Computed values

When TiMoGeSi₃ in #5 is calculated with DFT-PBEsol, the atomic volume is 13.9 Å³/atom.
We ran DFT-PBE on Na2CO3 in C2/m and found that its atomic volume is 12.0 Å³/atom. When Na2CO3 (C2/m) is measured, the volume is 11.39 Å³/atom (110 K, diffraction).
When alpha-tin monoxide is calculated with PBE+D3(BJ), the atomic volume is 17.5 Å³/atom. In experiments on it, the volume is 17.48 Å³/atom (diffraction).
When MoNi3 in Pmmn is calculated with EAM (force field) (remark: doubtful: it relaxed to a cell whose proportions differ from the given one's by over 8%), the atomic volume is 12.0 Å³/atom. In the lab, MoNi3 (Pmmn) shows a volume of 11.90 Å³/atom (diffraction).
When CoNiB in #46 is calculated with PET-OMat-S (machine-learned potential), the atomic volume is 8.7 Å³/atom.
When ZrTi₃N₄ in #12 is calculated with DFT-PBEsol, the atomic volume is 10.0 Å³/atom.
We ran DFT-PBEsol on AgInGe₂O₆ in #148 and found that its atomic volume is 13.7 Å³/atom.
When Ba₂TiSnO₆ in #225 is calculated with rigid-ion Morse (force field), the atomic volume is 13.4 Å³/atom.
We ran PET-OMat-S (machine-learned potential) on Ta3Nb3P4N2 in P1 and found that its atomic volume is 14.5 Å³/atom.
When Rh2LiAuPb8 in P422 is calculated with PET-OMAD-S (machine-learned potential), the atomic volume is 22.9 Å³/atom.
When TiTaS₂ in #44 is calculated with DFT-PBE, the atomic volume is 15.2 Å³/atom.
When Sn3Si7C2 in Cm is calculated with DFT-r2SCAN, the atomic volume is 18.3 Å³/atom.
When MgZnV₂F₁₀ in #5 is calculated with DFT-r2SCAN, the atomic volume is 12.3 Å³/atom.
When cubic niobium nitride is calculated with PET-OMAD-S (machine-learned potential), the atomic volume is 10.5 Å³/atom. In experiments on NbN (Fm-3m), the volume is 10.57 Å³/atom (diffraction).
When Ga₃SbAs₂ in #156 is calculated with PET-MAD-S 1.6 (machine-learned potential), the atomic volume is 24.8 Å³/atom.
When Ta₂WRu in #123 is calculated with DFT-PBEsol, the atomic volume is 16.0 Å³/atom.
When InGaS₂ in #186 is calculated with rVV10, the atomic volume is 24.8 Å³/atom.
When ZrTiO4 in P2/c is calculated with rigid-ion Morse (force field), the atomic volume is 12.8 Å³/atom.
When β-cristobalite silica in #122 is calculated with DFT (LDA), the atomic volume is 13.7 Å³/atom. Experimentally, SiO2 (P3221) has a volume of 13.03 Å³/atom (diffraction).
We ran r2SCAN+SOC on HfZrC2 in P4/mmm and found that its atomic volume is 12.8 Å³/atom.
We ran DFT-PBEsol on SnSi3 in Cm and found that its atomic volume is 23.3 Å³/atom.
When CsScF₄ in #119 is calculated with PET-OMAD-S (machine-learned potential), the atomic volume is 20.4 Å³/atom.
We ran DFT-PBE on Zr₃NbN₄ in #221 and found that its atomic volume is 11.8 Å³/atom.
We ran PBE+D3(BJ) on Mo₃S₄Se₂ in #8 and found that its atomic volume is 18.0 Å³/atom.